First-principles data

tetragonal BaO2 in I4/mmm was studied in r2SCAN, where its average volume per atom equals 17 Å3/atom. When it is measured, the volume is 16.33 Å³/atom (diffraction).
The (1 1 0) surface of CNTi₂ in P4/mmm (6.4 Å film) was studied in PBEsol, where its surface energy equals 1.7 J/m^2.
A two-dimensional (2D) nanosheet of BiSbTe₃ in R3m (1 layer) was studied in PBE+D3(BJ), where its harmonic mean of the directional hole effective masses equals 0.369 m_e.
A two-dimensional (2D) nanosheet of ordered Hf₀.₇₅Ti₀.₂₅S₂ in P2/m (2 layers) was studied in PBE+D3(BJ), where its CBM depth below vacuum equals 5.6 eV.
ordered Hf₀.₅Ti₀.₅Si in Pmn2₁ was studied in PBE, where its ΔE_f equals -0.8 eV/atom.
A neutral antimony monovacancy (V_Sb) (site 1 of 2) in GeSb₂Se₄ in R3m (28-atom cell, from the pure elements) was studied in PET-MAD-S 1.6 (machine-learned potential) (remark: doubtful: it includes the strain energy of another functional's geometry), where its defect formation energy equals 0.5 eV.
A sheet of MgPbO2 in P4mm (4 layers) was studied in r2SCAN+rVV10, where its computed direct band gap equals 2.157 eV.
The (1 0 0) surface of B₃Ir₂ in C2/m (20.9 Å film) was studied in PBE, where its surface energy equals 1.3 J/m^2.
Within HSE06@PBE, the (1 0 0) surface of ordered GaP₀.₅As₀.₅ in C2/m (13.1 Å film) is found to have a CBM depth below vacuum of 4.1 eV.
Within r2SCAN, a titanium substitutional on scandium (Ti_Sc) in MgS₄Sc₂ in I4₁/amd (1 in 8) is found to have a cell parameter a of 7.518 Å, a c-axis length of 10.62 Å, an average of the 6 shortest interatomic distances from the doping site of 2.519 Å and a ΔV_atom/V_atom of -1.021 %.
Within r2SCAN+rVV10, the (1 1 0) surface of MoW₂ in C2/m (9.0 Å film) is found to have a work function φ of 4.1 eV.
Within SevenNet-0 (machine-learned potential), Ga4SbAs3 in P-43m is found to have a maximum phonon frequency at Γ (simulation cell) of 203.3 cm^-1 and an alloy formation enthalpy from the F-43m parent compounds GaSb and GaAs of 13.59 meV/atom.
The (1 1 1) surface of L12 Fe₃Pd in Pm-3m (6.5 Å film) was studied in r2SCAN (remark: doubtful: it includes the strain energy of another functional's geometry), where its surface energy equals 2.0 J/m^2.
Within rev-vdW-DF2, neutral antisite tellurium on the molybdenum sublattice (Te_Mo) (next to 6 Se) in MoSeTe in P-6m2 (24-atom cell, from the pure elements) is found to have a defect formation energy of 4.4 eV.
A neutral gallium monovacancy (v_Ga) in GaMg₂P₄V in I-4 (32-atom cell, from the pure elements) was studied in PBEsol, where its defect formation energy equals 2.6 eV.
Within PBEsol+D3(BJ), a neutral selenium self-interstitial (Seᵢ) in ordered CdS₀.₁Se₀.₉ in P1 (40-atom cell) is found to have a computed widest gap in the density of states around E_F of 0.256 eV and a computed E_gap (HOMO-LUMO) of 0.256 eV.
Within PBE, the (11-20) surface of GaAlNAs in P3m1 (9.0 Å film) is found to have an ionization potential of 4.8 eV.
The (1 1 0) surface of Ca₃H₂Sn in Cmcm (20.7 Å film) was studied in PBEsol, where its surface energy equals 0.9 J/m^2.
Al₃B₂P₅ in Imm2 was studied in HSE06@PBE, where its computed bandgap equals 1.3 eV.
Within PBEsol, a neutral sulfur monovacancy (V_S) (site 2 of 2) in Cd₅S₂SeTe₂ in Cm (30-atom cell, from the pure elements) is found to have a defect formation energy of 2.7 eV.
A neutral tantalum monovacancy (V_Ta) in ordered Ta₀.₂₅Nb₀.₇₅N in Pmm2 (32-atom cell) was studied in r2SCAN, where its density of states N(E) averaged over approximately E_F ± 0.4 eV equals 0.238 states/eV per atom.
The (11-20) surface of InGaAsSb in P3m1 (6.5 Å film) was studied in PW91, where its ionization potential equals 4.8 eV.
Within r2SCAN, the (10-10) surface of AuPdSn₂ in P-3m1 (14.6 Å film) (remark: doubtful: the k-mesh, or the interpolation on it, may be too coarse) is found to have a density of states N(E) averaged over approximately E_F ± 0.2 eV of 0.423 states/eV per atom.
Within HSE03, the (1 0 0) surface of GaO₆Sr₂Ta in I4/m (8.3 Å film) is found to have a computed bandgap of 4.3 eV.
Within PBE+D3(BJ), the (1 0 1) surface of BiLaOSe₂ in P4/nmm (7.9 Å film) is found to have an ionization potential of 4.2 eV.
The (1 0 0) surface of Ag₂Cu₃Ni in C2/m (15.9 Å film) was studied in PET-OMat-S (machine-learned potential), where its surface energy equals 1.2 J/m^2.
Within PBE+D3(BJ), a two-dimensional (2D) nanosheet of AsO₅V in P-1 (1 layer) is found to have a mean nearest-neighbour (NN) spacing of 1.678 Å, a thickness excluding van der Waals radii of 4.425 Å, a cell parameter a of 6.041 Å and a cell parameter along the b axis of 6.323 Å.
Within WC, a tin substitutional on arsenic (Sn_As) in AsF₆Li in R-3 (1 in 4) is found to have a computed widest gap in the density of states around E_F of 4.608 eV and a computed E_gap (HOMO-LUMO) of 0.000 eV.
C₂SiTi in R3m was studied in SevenNet-l3i5 (machine-learned potential), where its ΔE_f equals -0.1 eV/atom.
Within PBEsol, the (0 1 0) surface of polar orthorhombic HfO₂ in Pca2₁ (5.0 Å film) is found to have an ionization potential of 7.2 eV.
The (001) surface of orthorhombic BaI2 in Pnma (10.6 Å film) was studied in r2SCAN, where its ionization potential equals 6.9 eV.
Within PBE, the (11-20) surface of N₂SiZn in P3m1 (7.7 Å film) is found to have a surface energy of 0.9 J/m^2.